crystal	space group	method	unit cell dimension a [Å]	c-axis lattice parameter [Å]	density [g/cm3]	mean nearest-neighbour (NN) spacing [Å]	separation of the closest pair of atoms [Å]	observed
LuZrSb	I4/mmm, tetragonal	DFT (PBE)	4.248	16.24	8.791	3.046	3.004	a = 4.178 Å (powder X-ray diffraction)